SevenNet-0+D3(BJ) (machine-learned potential) run on Mg₄S₂SeTe (P3m1) finished: ΔHf = -1.23 eV/atom
PBE+D3(BJ) run on LiTi₃S₆ (P3̄m1) finished: ΔHf = -1.50 eV/atom
PET-OMat-S (machine-learned potential) run on FeAu₂CdZn₄ (R3̄m) finished: ΔHf = -0.03 eV/atom
GGA-PBE run on PtCoNiSi₆ (Imm2) finished: ΔHf = -0.43 eV/atom
PET-OMat-S (machine-learned potential) run on W2Nb2Se3Te5 (P3m1) (remark: doubtful: it includes the strain energy of another functional's geometry) finished: ΔHf = -0.40 eV/atom
MACE-MPA-0 (machine-learned potential) run on Mg₂Cu₃O₅ (Imm2) finished: ΔHf = -1.40 eV/atom
RPBE run on MgHfOs₂C₄ (P4mm) (remark: doubtful: it includes the strain energy of another functional's geometry) finished: ΔHf = 0.34 eV/atom
GGA-PBE run on CdZn₃S₄ (P3m1) finished: ΔHf = -0.76 eV/atom
GGA-PBEsol run on HfNbGe₄ (F222) finished: ΔHf = -0.48 eV/atom
GGA-PBE run on SiO₂ (I4₁/amd) (remark: doubtful: it includes the strain energy of another functional's geometry) finished: ΔHf = -2.47 eV/atom; vs lab value: SiO2 (P3121): formation enthalpy -910.9 kJ/mol (298 K, Kubaschewski thermochemical tables)
PET-OMat-S (machine-learned potential) run on B20 PtAl (P213) finished: ΔHf = -1.05 eV/atom; vs lab value: formation enthalpy -199.9 kJ/mol (quoted from the de Boer and Pretorius compilations)
GGA-PBEsol run on Ta3SnS8, sheet finished: ΔHf = -0.85 eV/atom